Computed values

Task: estimate the r²SCAN result for Al3NPAs (Imm2).
Answer: mean atomic volume 17.1 Å³/atom

Task: estimate the PBEsol result for ZrHfGa6 (P4/mmm) (remark: without LO-TO splitting).
Answer: ω_max(Γ) 223 cm-1

Task: estimate the HISS+SOC result for TiNbWAl (P4mm).
Answer: average DOS within approximately ±0.2 eV of the Fermi level 0.287 states/eV per atom, ⟨vF⟩ 3.990 10⁵ m/s, GH 85.44 GPa, modulus of elasticity (Hill average) 222.0 GPa, elastic constant C11 301.5 GPa and elastic constant C12 144.3 GPa

Q: What does r²SCAN give for stannite-type copper cadmium tin sulfide?
A: The lowest zone-center optical phonon frequency (negative if imaginary) is 60.80 cm-1.

Q: What does LC-ωPBE give for MgO (Fm-3m)?
A: The computed direct gap Eg,dir is 12.32 eV.
In experiments on MgO (Fm-3m), the band gap is 7.8 eV.

Task: estimate the HSE06 result for Al5As3Se3 (Pmm2).
Answer: computed band gap Eg 2.08 eV

Q: What does PBEsol+SOC give for Ca2VO4 (Fd-3m)?
A: The average DOS within approximately ±0.4 eV of the Fermi level is 0.429 states/eV per atom, the largest atomic spin magnetic moment is 0.902 μ_B and the magnitude of the largest atomic orbital magnetic moment is 0.028 μ_B.

Q: What does optB88-vdW give for ZrPt2S2Se4 (P3m1) (remark: doubtful: the gap is so narrow that the bands may be crossed or inverted)?
A: The computed band gap Eg is 0.11 eV.

Q: What does r2SCAN+D3(BJ) give for molybdenum mononitride (P6_3/mmc) (ε = +1% along [0001], all other strain components zero)?
A: The average DOS within approximately ±0.2 eV of the Fermi level is 0.351 states/eV per atom, the E_strained − E_unstrained is 2.371 meV per atom and the uniaxial normal stress (compression negative) is 7.633 GPa.

Task: estimate the TPSS result for fluorite-type platinum dialuminide (ε = +2.4% along [111], all other strain components zero).
Answer: computed band gap Eg 0.00 eV
As measured, unstrained PtAl2 (Fm-3m) has a band gap of 0 eV (a metal, no gap).

Task: estimate the LDA result for infinite-layer SrCuO2 ((001) in-plane biaxial strain of +0.8%).
Answer: average DOS within approximately ±0.2 eV of the Fermi level 0.175 states/eV per atom, ⟨vF⟩ 6.834 10⁵ m/s, E_strained − E_unstrained 1.987 meV per atom and mean in-plane stress σ∥ (positive = tensile) 3.159 GPa

Task: estimate the WC result for Ba2Mg2SiGe (Pmc2_1).
Answer: mean atomic volume 27.5 Å³/atom

Task: estimate the r²SCAN result for MgCdSn2P2As2 (P1) (+3% [100] uniaxial strain) (remark: without LO-TO splitting).
Answer: ω_max(Γ) 346 cm-1

Q: What does HSE06+BSE give for γ-tellurium dioxide (P2_12_12_1)?
A: The BSE refractive index at 589 nm is 2.413.
In experiments on TeO2 (P41212), the refractive index is 2.26 (at 633 nm).

Q: What does HISS give for BaScLiSSe2 (Cmcm) ((100) in-plane biaxial strain of +2%)?
A: The computed direct gap Eg,dir is 2.825 eV, the E_strained − E_unstrained is 6.344 meV per atom and the mean in-plane stress σ∥ (positive = tensile) is 2.119 GPa.

Q: What does HISS give for Ba2CdGa2O6 (C2/m) (remark: without LO-TO splitting)?
A: The ω_max(Γ) is 787 cm-1.

Q: What does r²SCAN give for La2Rh2Ag (P2/m) ((001) in-plane biaxial strain of +2.4%)?
A: The lowest zone-center optical phonon frequency (negative if imaginary) is 38.91 cm-1.

Q: What does r²SCAN give for K2AgSbO4 (I-4) (constrained to the K2NaSbO4 lattice)?
A: The lowest zone-center optical phonon frequency (negative if imaginary) is -29.14 cm-1.

Task: estimate the r2SCAN+D3(BJ) result for Ca2Rh3Sb (R-3m) (constrained to the Ca2Rh3As lattice).
Answer: computed band gap Eg 0.00 eV

Q: What does LDA give for lithium oxide (P4_2/mnm)?
A: The computed band gap Eg is 3.51 eV.
In experiments on Li2O (Fm-3m), the band gap is 8.0 eV (single crystal).

Q: What does HISS give for PZT 50/50 (Cm) ((010) in-plane biaxial strain of -3%)?
A: The computed direct gap Eg,dir is 3.943 eV, the E_strained − E_unstrained is 20.77 meV per atom and the mean in-plane stress σ∥ (positive = tensile) is -8.590 GPa.

Q: What does r2SCAN+D3(BJ) give for In2SiGeS6 (Cm)?
A: The ΔEf is -0.65 eV per atom.

Task: estimate the PBEsol result for K3RbAg2Sb2 (Pm) (remark: doubtful).
Answer: static dielectric constant 12.1

Task: estimate the optB86b-vdW result for MgLa2Zn (Fm-3m).
Answer: average DOS within approximately ±0.2 eV of the Fermi level 0.991 states/eV per atom and ⟨vF⟩ 3.610 10⁵ m/s

Q: What does PET-OMAD-S (machine-learned potential) give for Ta2TiSi2C5 (P3m1)?
A: The ΔEf is -0.06 eV per atom.

Task: estimate the HSE03 result for MgYAlPb2 (P3m1).
Answer: bulk elastic modulus 51 GPa

Q: What does G0W0+BSE give for MgInAlO4 (R3m)?
A: The BSE refractive index at 589 nm is 1.845.

Q: What does PET-OMat-S (machine-learned potential) give for Ba2ScTaO6 (Fm-3m) (constrained to the Ba2FeTaO6 lattice)?
A: The lowest zone-center optical phonon frequency (negative if imaginary) is 101.9 cm-1.

Task: estimate the HSE06 result for KAgZn3S2O2 (Cm).
Answer: computed band gap Eg 2.09 eV

Q: What does r²SCAN give for lutetium tantalate (Cmcm)?
A: The lowest zone-center optical phonon frequency (negative if imaginary) is 87.69 cm-1, the mean high-frequency relative permittivity is 3.413 and the directionally averaged long-wavelength refractive index is 1.847.
In experiments on LuTaO4 (M'-type fergusonite, P2/a, P2/c), the electronic permittivity is 4.18 (ceramic, 300 K, infrared reflectivity fit).

Q: What does PBEsol give for PtAuAg2 (P4mm)?
A: The lowest zone-center optical phonon frequency (negative if imaginary) is 72.48 cm-1, the ab-plane electron-phonon resistivity at 300 K is 3.462 μΩ·cm, the c-axis electron-phonon resistivity at 300 K is 3.916 μΩ·cm, the electron-phonon coupling strength λ is 0.163 and the electron mean free path at 300 K is 27.82 nm.

Task: estimate the PET-MAD-S 1.6+D3(BJ) (machine-learned potential) result for PbZn4Se2Te3 (R3m) (constrained to the CdZn4Se2Te3 lattice) (remark: without LO-TO splitting).
Answer: ω_max(Γ) 247 cm-1